Calculated properties

PBE predicts that SrPbNd4O8 in Amm2 (+1.5% biaxial strain in the (010) plane) has a longest distance from Pb to its first shell of neighbours of 2.382 Å and a strain normal to the (010) plane of -0.657 %. PBE+D3(BJ) predicts that orthorhombic AlBN2 in Amm2, orthorhombic (at 2 GPa) has a lattice constant a of 5.940 Å, a lattice constant b of 2.765 Å, a lattice constant c of 14.96 Å, a density of 2.668 g/cm³, a mean distance to the nearest neighbour of 1.556 Å and a shortest distance from B to its first shell of neighbours of 1.378 Å. PW91 predicts that Ti2NbMoAl12 in Pmmm (-1% biaxial strain in the (100) plane) has a density of states within about 0.4 eV of the Fermi level of 0.303 states/eV per atom. TPSS gives half-Heusler IrMnSb (+1.2% uniaxial strain along [001]) a density of states within about 0.2 eV of the Fermi level of 0.493 states/eV per atom, a mean Fermi velocity of 4.212 10⁵ m/s, a spin polarisation near the Fermi level of 44.07 % and a largest spin moment on one atom of 3.274 μB. SCAN gives monoclinic SnCu3O4 (tin copper oxide) in P2/m, monoclinic (at 1.5 GPa) a largest spin moment on one atom of 0.657 μB. PBE gives monoclinic KLaZrTiO6 in P2/m, monoclinic (at 3 GPa) a lattice constant a of 5.578 Å, a lattice constant b of 4.049 Å, a lattice constant c of 5.769 Å, a density of 5.265 g/cm³, a mean distance to the nearest neighbour of 2.121 Å and a shortest distance from Zr to its first shell of neighbours of 2.024 Å. PBE gives monoclinic IrPtGeSi in Pm, monoclinic a formation energy of -0.58 eV/atom. SevenNet-0 (machine-learned potential) predicts that SnGe3Si2N8 in Pm has a bulk modulus of 147 GPa. r2SCAN predicts that trigonal NaHgNiF6 (sodium mercury nickel fluoride) in P-31c, trigonal has a largest spin moment on one atom of 2.190 μB. PBE gives trigonal Mg2CdZnO4 (magnesium cadmium zinc oxide) in P3m1, trigonal (+3.6% biaxial strain in the (11-20) plane, other dimensions held) a mean distance to the nearest neighbour of 2.063 Å, a shortest distance from Cd to its first shell of neighbours of 2.210 Å and a longest distance from Cd to its first shell of neighbours of 2.322 Å. rigid-ion Morse (force field) gives hexagonal Li8TiO6 (lithium titanium oxide) in P6_3cm, hexagonal a volume of 9.8 Å³/atom. rev-vdW-DF2 gives FeS in Cmme (on the lattice of FeSe) a mean distance to the nearest neighbour of 2.181 Å and a mean distance from the S site to its 4 nearest neighbours of 2.181 Å. Tersoff (force field) predicts that rhombohedral SiGe in R-3m, rhombohedral (+3% uniaxial strain along [11-20]) has a lowest optical phonon at the zone centre (negative if imaginary) of 138.1 cm⁻¹. r2SCAN gives orthorhombic Ga4AlAs5 (gallium aluminum arsenide) in Imm2, orthorhombic a volume of 22.8 Å³/atom. HSE06@PBE gives orthorhombic Ca2Mg2OF6 in Pmmn, orthorhombic a calculated smallest direct gap of 6.478 eV. PBEsol gives rhombohedral Co3PtGeSi3 in R3, rhombohedral a density of states within about 0.2 eV of the Fermi level of 0.458 states/eV per atom. Experiment gives NaF (Fm-3m) at ambient pressure a band gap of 11.5 eV (approximate value). LDA predicts that B1 sodium fluoride (at 3 GPa) has a calculated smallest direct gap of 6.670 eV. rev-vdW-DF2 gives In3AlN2Sb2 in Cmm2 (at 1 GPa) a density of states within about 0.2 eV of the Fermi level of 0.274 states/eV per atom. As measured, Ti3Nb (phase not stated) has a band gap of 0 eV (a metal, no gap). PBE gives cubic intermetallic Ti3Nb in Pm-3m, cubic a calculated band gap of 0.00 eV. r2SCAN gives matlockite-type SrFBr in P4/nmm, tetragonal (remark: doubtful) a hole mass (harmonic mean over directions) of 1.295 m_e. WC predicts that Fe2CoPtB2 in Cm has a density of states within about 0.2 eV of the Fermi level of 0.796 states/eV per atom, a spin polarisation near the Fermi level of -47.50 % and a largest spin moment on one atom of 2.331 μB. PBE gives trigonal intermetallic FeCoNi in P3m1, trigonal a density of states within about 0.2 eV of the Fermi level of 1.239 states/eV per atom, a mean Fermi velocity of 2.425 10⁵ m/s, a spin polarisation near the Fermi level of -72.50 % and a largest spin moment on one atom of 2.496 μB. LDA gives hexagonal NbWSe4 (niobium tungsten selenide) in P-6m2, hexagonal a density of states within about 0.2 eV of the Fermi level of 0.485 states/eV per atom. rev-vdW-DF2 predicts that a two-dimensional structure of NaC12 (sodium carbide) (remark: doubtful) has a density of states within about 0.2 eV of the Fermi level of 0.093 states/eV per atom. LDA gives Ga2NP in R-3m a volume of 12.7 Å³/atom. In the lab, unstrained Cu2CdGeSe4 (α, stannite type, I-42m) shows a = 5.747 Å and a density of 5.45 g/cm³. r2SCAN predicts that stannite copper cadmium germanium selenide in I-42m, tetragonal (+0.75% biaxial strain in the (110) plane) has a lattice constant a of 5.781 Å, a lattice constant c of 11.17 Å, a density of 5.588 g/cm³, a mean distance to the nearest neighbour of 2.446 Å, a shortest distance from Se to its first shell of neighbours of 2.411 Å and a longest distance from Se to its first shell of neighbours of 2.675 Å. AM05 predicts that rock-salt titanium carbide (remark: without LO-TO splitting) has a highest zone-center phonon frequency of 544 cm-1. PBEsol predicts that cubic intermetallic FeCoNi2 in F-43m, cubic has a volume of 10.7 Å³/atom. PBE gives chalcopyrite MgSiAs2 in I-42d a hole mass (harmonic mean over directions) of 0.226 m_e. As measured, WC (P-6m2) has a volume of 10.38 Å³/atom (300 K, diffraction). LDA gives hexagonal tungsten carbide a volume of 10.1 Å³/atom. vdW-DF-cx gives 4H-gold (+1.5% uniaxial strain along [0001]) a mean Fermi velocity of 13.04 10⁵ m/s, an energy relative to the unstrained cell of 0.736 meV/atom and a uniaxial stress, positive in tension of 1.361 GPa. PBE gives orthorhombic Cu3CSe in Pmmm, orthorhombic (+1% uniaxial strain along [100]) a lattice constant a of 2.818 Å, a lattice constant b of 3.833 Å, a lattice constant c of 6.482 Å, a density of 6.679 g/cm³, a mean distance to the nearest neighbour of 2.096 Å and a shortest distance from Cu to its first shell of neighbours of 1.916 Å.